Calculated properties

Formula  Symmetry  Theory  Result  expt.
InMgMnO$_{4}$  P4$_{1}$22  r2SCAN+U  energy above hull 62 meV/atom; density 5.17 g/cm³  -
Ac$_{3}$NpO$_{7}$  Cmcm  r2SCAN+U  electrons per atom (filled shells, Np 5f) 3.6; band centre from the valence band top (filled shells, Np 5f) -1.65 eV; electrons per atom (filled shells, O 2p) 4.6; band centre from the valence band top (filled shells, O 2p) -2.73 eV  -
Pd5Au4  C2/m  r²SCAN  mean Bader basin volume (Pd) 15.1 Å³; mean Bader basin volume (Au) 17.2 Å³  -
Cu7Ag  P4/mmm  r²SCAN  electrons per atom (filled shells, Cu 3d) 9.8; band centre from the Fermi level (filled shells, Cu 3d) -2.93 eV; electrons per atom (filled shells, Ag 4d) 9.8; band centre from the Fermi level (filled shells, Ag 4d) -5.50 eV  -
Rh$_{2}$Sr$_{3}$Zn$_{4}$  C2/m  r²SCAN  interband ε2 (0.5 eV) 67; interband ε2 (0.75 eV) 26; interband ε2 (1 eV) 19; interband ε2 (1.25 eV) 17; interband ε2 (1.5 eV) 16; interband ε2 (2 eV) 13  -
CaIO$_{6}$Pd  P$\bar{3}$1c  r²SCAN  electron density of states mass 9.7 m_e; effective density of conduction states at 300 K 7.6e+20 per cm³; distance to the next conduction band of its spin 0.00 eV; hole mass 44 m_e; hole density of states mass 19 m_e; effective density of valence states at 300 K 2.1e+21 per cm³  -
Cu$_{4}$GaPt$_{5}$  P4/mmm  r²SCAN  electrons per atom (filled shells, Ga 4p) 2.2; band centre from the Fermi level (filled shells, Ga 4p) -5.40 eV  -
CaGe$_{2}$NiRh  I$\bar{4}$m2  r²SCAN  unscreened plasma energy of free electrons 4.34 eV; least unscreened plasma energy over polarisations 4.19 eV; lowest plasmon 15.65 eV; plasmonic quality −ε1/ε2 at 633 nm 0.18; sunlight absorbed by an opaque piece 44 %; daylight through a 10 nm film 38 %  -
Ge$_{2}$NpRh$_{2}$  I4/mmm  r²SCAN  resistivity times mean free path along worst axis 24.8 ×10⁻¹⁶ Ω m²; spin polarisation of current -18 %  -
BaFeCoAs2  I-4m2  r²SCAN  states at the Fermi level per eV per atom of its element (Ba 5d) 0.22; states at the Fermi level per eV per atom of its element (Fe 3d) 0.35; states at the Fermi level per eV per atom of its element (Co 3d) 0.85; states at the Fermi level per eV per atom of its element (As 4s) 0.009; states at the Fermi level per eV per atom of its element (As 4p) 0.18  -
Cs$_{3}$MnO$_{3}$  P$\bar{1}$  r2SCAN shifted to the HSE06 gap  refractive index at 589 nm (at 40° from b) 1.83; refractive index at 589 nm (at 22° from a) 1.94; refractive index at 589 nm (at 48° from c) 1.97  -
Ca$_{5}$Mg  Cmmm  r²SCAN  plasma frequency 3.68 eV; rms Fermi velocity 4.36 ×10⁵ m/s; resistivity times mean free path 17.1 ×10⁻¹⁶ Ω m²; lowest plasma frequency 3.40 eV; highest plasma frequency 3.91 eV; resistivity times mean free path along best axis 15.3 ×10⁻¹⁶ Ω m²  -
Sb$_{2}$SnSr$_{2}$  P4/mbm  r2SCAN+rVV10  computed band gap 0.00 eV  -
Ga$_{4}$I$_{5}$Na  I4/m  r2SCAN+rVV10 shifted to the HSE06 gap  refractive index at long wavelengths 2.66; electronic permittivity 7.05; refractive index at 589 nm 3.05; birefringence at long wavelengths 0.077; birefringence at 589 nm 0.182; onset of direct absorption at 1 per μm 2.25 eV  -
trigonal thallium manganese scandium fluoride (TlMnScF6)  P312, #149  r2SCAN+U  Curie Weiss temperature 0.34 K  -
Ir$_{3}$NiSi$_{4}$Zr$_{2}$  P$\bar{4}$m2  r²SCAN  plasma frequency 3.86 eV; rms Fermi velocity 4.57 ×10⁵ m/s; resistivity times mean free path 15.7 ×10⁻¹⁶ Ω m²; lowest plasma frequency 3.27 eV; highest plasma frequency 4.12 eV; resistivity times mean free path along best axis 13.7 ×10⁻¹⁶ Ω m²  -
Fe$_{2}$PdPt$_{8}$  C2/m  r²SCAN  plasma frequency 3.89 eV; rms Fermi velocity 3.42 ×10⁵ m/s; resistivity times mean free path 13.1 ×10⁻¹⁶ Ω m²; lowest plasma frequency 3.43 eV; highest plasma frequency 4.16 eV; resistivity times mean free path along best axis 10.6 ×10⁻¹⁶ Ω m²  -
CrSe$_{2}$  P$\bar{3}$m1  r2SCAN+rVV10  unscreened plasma energy of free electrons 3.98 eV; least unscreened plasma energy over polarisations 3.27 eV; lowest plasmon 20.71 eV; sunlight absorbed by an opaque piece 56 %; daylight through a 10 nm film 46 %; width of hyperbolic range 0.00 eV  -
Mg2Cu  Fddd  r²SCAN  volume 17.7 Å³/atom  volume = 18.22 Å³/atom (diffraction)
Mo$_{5}$PtV$_{6}$  Immm  r²SCAN  elastic constant (C11) 369 GPa; elastic constant (C12) 148 GPa; elastic constant (C13) 210 GPa; elastic constant (C22) 436 GPa; elastic constant (C23) 145 GPa; elastic constant (C33) 374 GPa  -
Ra2TeS  R-3m  r2SCAN+rVV10  electron density of states mass 1.1 m_e; effective density of conduction states at 300 K 2.7e+19 per cm³; distance to the next conduction band 2.40 eV; hole mass 1.0 m_e; hole density of states mass 1.9 m_e; effective density of valence states at 300 K 6.4e+19 per cm³  -
Ca$_{2}$Pt$_{2}$Rh  Immm  r²SCAN  electrons per atom (filled shells, Rh 4d) 8.6; band centre from the Fermi level (filled shells, Rh 4d) -1.74 eV; electrons per atom (filled shells, Pt 5d) 9.2; band centre from the Fermi level (filled shells, Pt 5d) -3.13 eV  -
C$_{2}$NY$_{6}$  C2/m  r2SCAN+rVV10  elastic constant (C44) 31.1 GPa; elastic constant (C55) 64.0 GPa; elastic constant (C66) 49.3 GPa; elastic constant (C15) -5.2 GPa; elastic constant (C25) 12.2 GPa; elastic constant (C35) 12.5 GPa  -
LaPt$_{2}$SbSn  P4/nmm  r²SCAN  field gradient Vzz (Sb) 2.36 ×10²¹ V/m²; field gradient's asymmetry (Sb) 0.00; quadrupole coupling size (Sb) 30.9 MHz; highest NQR line (Sb) 9.28 MHz  -
CrO$_{5}$V  Pnma  r2SCAN+U  magnetic moment 0.00 μB/atom  -
Cu$_{6}$S$_{8}$SnW  P$\bar{4}$m2  r²SCAN  reflectance (450 nm) 39 %; reflectance (550 nm) 36 %; reflectance (633 nm) 37 %; reflectance (650 nm) 38 %  -
BiU  R$\bar{3}$m  r2SCAN+rVV10  field gradient Vzz (Bi) -5.42 ×10²¹ V/m²; field gradient's asymmetry (Bi) 0.00; quadrupole coupling size (Bi) 55.3 MHz; highest NQR line (Bi) 9.22 MHz  -
AlF$_{2}$Na$_{5}$O$_{8}$P$_{2}$  P$\bar{3}$  r²SCAN  electrons per atom (filled shells, F 2p) 5.7; band centre from the valence band top (filled shells, F 2p) -3.63 eV  -
Cs2CdCl3F  Immm  r2SCAN+rVV10  computed least direct gap 4.48 eV  -
BeHO$_{5}$Pu  C2/c  r²SCAN  electron density of states mass 8.5 m_e; effective density of conduction states at 300 K 6.2e+20 per cm³; distance to the next conduction band of its spin 0.02 eV; hole mass 3.4 m_e; hole density of states mass 5.9 m_e; effective density of valence states at 300 K 3.6e+20 per cm³  -
Ce2BrCl5  Pm  r2SCAN+U  magnetic moment 0.25 μB/atom  -
KNa$_{7}$O$_{7}$Pb$_{2}$  P2$_{1}$/c  r²SCAN  computed band gap 1.11 eV  -